According to r²SCAN, ZnPb$_2$CdO$_4$ (space group No. 44) has a longest Pb–X distance (X = first-shell neighbor) of 2.361 Å.

At the HISS level, VZrHf$_2$N$_4$ (space group No. 47) (at 6 GPa) shows a V/N of 11.0 A^3/atom.

According to PBEsol, PbOsF6 (space group R-3m) (remark: doubtful: the average over energy may be far from the value at the Fermi level itself, and can even change the other way) has a mean density of states in a window of roughly ±0.2 eV centred on E$_F$ of 0.829 states/eV per atom.

At the r²SCAN+D3(BJ) level, C$_4$H$_6$O$_2$ (space group No. 14) (at 6 GPa) shows a V/N of 6.7 A^3/atom. As measured, C4H6O2 (P21/c) at ambient pressure has a volume of 8.96 Å³/atom (180 K, diffraction).

At the rev-vdW-DF2 level, Al$_5$Co$_2$Ta (space group No. 139) (at 6 GPa) shows a mean density of states in a window of roughly ±0.2 eV centred on E$_F$ of 0.185 states/eV per atom.

At the r²SCAN level, TaWNb2Si4P4 (space group I4mm) shows a V/N of 14.9 A^3/atom.

According to HSE06, Al$_4$Ga$_2$As$_5$P (space group No. 156) has a computed E$_g$ (direct) of 1.944 eV and a median energy of optical excitations of 5.215 eV.

At the r²SCANh level, In2S3 (space group R-3c) shows a computed electronic band gap of 1.63 eV. Measurements on In2S3 (beta, tetragonal, I41/amd) find a band gap of 2.0 eV (single crystal, optical absorption).

At the HLE17 level, Ga$_2$STe$_2$ (space group No. 44) (+0.75% biaxial strain in the (100) plane) shows a computed E$_g$ (direct) of 1.853 eV.

According to r²SCAN, Pt2Ni3CuAl6 (space group Amm2) has a mean density of states in a window of roughly ±0.4 eV centred on E$_F$ of 0.316 states/eV per atom.

At the rSCAN level, Sr2Zn3Ga4Si (space group P-4m2) shows a mean density of states in a window of roughly ±0.2 eV centred on E$_F$ of 0.277 states/eV per atom.

At the HSE06 level, Ni$_2$Ru$_3$Mo$_5$ (space group No. 8) shows a V/N of 13.8 A^3/atom.

According to PET-OMAD-S+D3(BJ) (machine-learned potential), delafossite CuAlO2 (space group R-3m) has a V/N of 9.7 A^3/atom. Experimentally, it has a volume of 10.04 Å³/atom (diffraction).

At the r²SCAN level, Cd6TiO8 (space group Fm-3m) (at 4 GPa) shows a V/N of 13.2 A^3/atom.

At the PBE0@PBE level, hexagonal lithium antimonide (space group No. 194) (+3.6% biaxial strain in the (0001) plane, other dimensions held) shows a computed E$_g$ (direct) of 2.983 eV. Measurements on Li3Sb (Fm-3m) find a smallest direct gap of 3.1 eV (film, optical).

At the r²SCAN+rVV10 level, Al$_8$Ga$_4$PtCoLa$_2$ (space group No. 139) shows a V/N of 18.2 A^3/atom.

At the HSE06+D3(BJ) level, Mo$_2$TaS$_3$Se$_3$ (space group No. 8) shows a heat of formation of -0.99 eV atom⁻¹.

According to optB88-vdW, PdNbSi (space group No. 62) (-2.4% biaxial strain in the (010) plane) (remark: doubtful: the average over energy may be far from the value at the Fermi level itself, and can even change the other way) has a mean density of states in a window of roughly ±0.4 eV centred on E$_F$ of 0.575 states/eV per atom.

At the AM05 level, CuAuAgSn2 (space group P3m1) shows a heat of formation of 0.12 eV atom⁻¹.

According to r²SCAN, ZrLa$_4$N$_5$ (space group No. 87) has a mass per unit volume of 7.006 g/cc, an average nearest-neighbor distance of 2.408 Å, an a of 8.127 Å, a lattice constant c of 5.145 Å and an average distance from the La site to its 6 nearest neighbors of 2.629 Å.

At the HSE06 level, HfZr3TiO10 (space group R3m) shows a computed E$_g$ (direct) of 3.689 eV.

According to PET-OMAD-S (machine-learned potential), AlYAg2 (space group Fm-3m) has a polycrystalline P-wave velocity of 3.884 km/s, a polycrystalline transverse sound velocity of 1.517 km/s and an elastic-constant Debye temperature T$_D$ of 191.5 K.

According to r²SCAN, Cu$_2$AgIr$_3$ (space group No. 156) (+1% biaxial strain in the (10-10) plane) has a lattice constant c of 13.37 Å, a mass per unit volume of 15.87 g/cc, an average nearest-neighbor distance of 2.620 Å, a minimum first-shell distance around Cu of 2.525 Å, a longest Cu–X distance (X = first-shell neighbor) of 2.731 Å and an out-of-plane strain ε$_⊥$ for the (10-10) orientation of -0.718 %.

According to PBEsol, PdNi$_2$Co (space group No. 123) (+2% biaxial strain in the (001) plane) has an a of 2.614 Å, a lattice constant c of 6.833 Å, a mass per unit volume of 10.05 g/cc, an average nearest-neighbor distance of 2.471 Å, a minimum first-shell distance around Co of 2.423 Å and a longest Co–X distance (X = first-shell neighbor) of 2.614 Å.

According to r²SCAN, SnSc$_2$ZnO$_6$ (space group No. 146) (on the lattice of ZnIn2SnO6) has a hole conductivity effective mass (directional harmonic mean) of 1.926 m₀ and a median energy of optical excitations of 8.184 eV.

At the r²SCAN level, IrNb$_3$ (space group No. 223) (+0.5% uniaxial strain along [111]) shows a computed electronic band gap of 0.00 eV. Experimentally, unstrained IrNb3 (Pm-3n) has a band gap of 0 eV (a metal, no gap).

According to PBEsol, PbSnAg$_2$Te$_4$ (space group No. 42) has a mass per unit volume of 6.185 g/cc, an average nearest-neighbor distance of 2.805 Å, an a of 9.553 Å, a lattice parameter b of 9.591 Å, a lattice constant c of 12.33 Å and an average distance from the Pb site to its 4 nearest neighbors of 3.133 Å.

At the PET-OMAD-S (machine-learned potential) level, AuAgPdSn (space group Ama2) shows a lowest zone-center optical phonon frequency (negative if imaginary) of 33.41 cm⁻¹.

At the PBEsol level, Ir$_6$TaHf$_2$Sc$_3$ (space group No. 65) shows a V/N of 16.5 A^3/atom.

At the evGW0@r²SCAN level, BiSr$_2$TlO$_5$ (space group No. 71) shows a computed E$_g$ (direct) of 3.737 eV.

According to optB88-vdW, NaHSe (space group C2/m) (remark: doubtful) has a hole conductivity effective mass (directional harmonic mean) of 1.224 m₀.

At the rev-vdW-DF2 level, β-oxygen (space group No. 166) (remark: doubtful: the pseudopotential, basis or grid may have caused an error) shows a computed electronic band gap of 1.15 eV.